{"compound": "intermetallic NiAuSn₈", "space_group": "C222", "system": "-1% (001) biaxial strain", "method": "DFT-LDA", "cell volume per atom [Å³ per atom]": 23}
{"compound": "intermetallic CoAl₄", "space_group": "I4/m", "method": "PET-OMat-S (machine-learned potential)", "cell volume per atom [Å³ per atom]": 14}
{"compound": "iron tantalum telluride (FeTaTe₄)", "space_group": "P6̄m2", "method": "rev-vdW-DF2", "cell volume per atom [Å³ per atom]": 25}
{"compound": "niobium nickel silicide (NbNiSi₄)", "space_group": "F222", "system": "P = 6 GPa", "method": "optB88-vdW", "cell volume per atom [Å³ per atom]": 14}
{"compound": "Nb₂InC MAX phase", "space_group": "P6₃/mmc", "system": "+0.75% (112̄0) biaxial strain", "method": "CHGNet 0.3.0 (machine-learned potential)", "cell volume per atom [Å³ per atom]": 16}
{"compound": "AsSb3", "space_group": "Cm", "system": "+1% biaxial strain in the (100) plane", "method": "rVV10", "cell volume per atom [Å³ per atom]": 32}
{"compound": "rubidium lutetium selenide (RbLuSe₂)", "space_group": "R3̄m", "lab value": "volume 29.06 Å³/atom (153 K, diffraction)", "method": "SevenNet-0 (machine-learned potential)", "cell volume per atom [Å³ per atom]": 30}
{"compound": "SnSi3C4", "space_group": "Amm2", "system": "-1.6% uniaxial strain along [100]", "method": "r2SCAN meta-GGA", "cell volume per atom [Å³ per atom]": 12}
{"compound": "ordered Sn₀.₂₅Ge₀.₂₅Si₀.₅O₂", "space_group": "Pmmm", "method": "DFT-LDA", "cell volume per atom [Å³ per atom]": 9}
{"compound": "intermetallic RuIrNiCu", "space_group": "Pmm2", "system": "uniaxial strain ε = -0.5% along [100]", "method": "DFT (PBE)", "cell volume per atom [Å³ per atom]": 13}
{"compound": "indium cobalt nickel carbide (In₂Co₃Ni₃C₂)", "space_group": "P4̄m2", "method": "PET-OMat-S (machine-learned potential)", "cell volume per atom [Å³ per atom]": 11}
{"compound": "indium gallium phosphide (In₂GaP₃)", "space_group": "P3m1", "method": "DFT-LDA", "cell volume per atom [Å³ per atom]": 23}
{"compound": "CSi₄", "space_group": "R3̄m", "method": "PET-OMAD-S (machine-learned potential)", "cell volume per atom [Å³ per atom]": 16}
{"compound": "barium vanadium tantalum oxide (Ba₂VTaO₆)", "space_group": "P4/mmm", "method": "DFT (PBEsol)", "cell volume per atom [Å³ per atom]": 13}
{"compound": "lead zirconium niobium oxide (Pb₃ZrNb₂O₉)", "space_group": "P4mm", "method": "MACE-MPA-0 (machine-learned potential)", "cell volume per atom [Å³ per atom]": 14}
{"compound": "GeSb₂Se₂Te₂", "space_group": "I4̄m2", "method": "r2SCAN meta-GGA", "cell volume per atom [Å³ per atom]": 28}
{"compound": "beta-Zn2V2O7", "space_group": "C2/m", "system": "at 3 GPa", "lab value": "Zn2V2O7 (C2/m) at ambient pressure: volume 12.71 Å³/atom (diffraction)", "method": "DFT (PBE)", "cell volume per atom [Å³ per atom]": 12}
{"compound": "ordered Ba₀.₅Sr₀.₅TiO₃", "space_group": "Amm2", "system": "-1.2% (001) biaxial strain", "method": "rigid-ion Morse (force field)", "remark": "doubtful", "cell volume per atom [Å³ per atom]": 12}
{"compound": "ordered ZnS₀.₇₅Se₀.₂₅", "space_group": "P3m1", "method": "PET-MAD-S 1.6 (machine-learned potential)", "cell volume per atom [Å³ per atom]": 20}
{"compound": "tantalum molybdenum carbide (TaMo₂C₃)", "space_group": "P6̄m2", "system": "uniaxial strain ε = -1.6% along [0001]", "method": "PET-OMat-S (machine-learned potential)", "cell volume per atom [Å³ per atom]": 11}
{"compound": "LaPt₂GeSn", "space_group": "Pmm2", "system": "uniaxial strain ε = -3% along [001]", "method": "PET-OMat-S (machine-learned potential)", "cell volume per atom [Å³ per atom]": 22}
{"compound": "ordered LiTa₀.₅Nb₀.₅PCl", "space_group": "P6̄m2", "method": "DFT (PBEsol)", "cell volume per atom [Å³ per atom]": 17}
{"compound": "ordered Mg₀.₅Zn₀.₅Te", "space_group": "Cm", "method": "DFT (PBE)", "cell volume per atom [Å³ per atom]": 32}
{"compound": "MgCd2ZnTe4", "space_group": "I-4", "system": "+1% biaxial strain in the (001) plane", "method": "DFT (PBE)", "cell volume per atom [Å³ per atom]": 34}
{"compound": "barium titanium tin oxide (Ba₂TiSnO₆)", "space_group": "P4/mmm", "method": "DFT (PBEsol)", "cell volume per atom [Å³ per atom]": 13}
{"compound": "half-Heusler TiNiSi", "lab value": "TiNiSi (Pnma): volume 13.19 Å³/atom (diffraction)", "method": "PBE+SOC", "cell volume per atom [Å³ per atom]": 14}
{"compound": "InBN₂", "space_group": "P3m1", "method": "DFT-LDA", "cell volume per atom [Å³ per atom]": 10}
{"compound": "omega-Ta", "lab value": "Ta (P-421m): volume 18.41 Å³/atom (diffraction)", "method": "r2SCAN meta-GGA", "cell volume per atom [Å³ per atom]": 18}
{"compound": "B2 ZrCu", "system": "-1.5% (001) biaxial strain", "method": "CHGNet 0.3.0 (machine-learned potential)", "cell volume per atom [Å³ per atom]": 17}
{"compound": "Ba2ZrTiO6", "space_group": "P4/mmm", "system": "+2.4% uniaxial strain along [001]", "method": "MACE-MPA-0 (machine-learned potential)", "cell volume per atom [Å³ per atom]": 14}
{"compound": "Ga2CO", "space_group": "P3m1", "method": "LAK", "cell volume per atom [Å³ per atom]": 13}
{"compound": "CsCl-type RuSi", "system": "+3% (110) biaxial strain", "method": "r2SCAN meta-GGA", "cell volume per atom [Å³ per atom]": 13}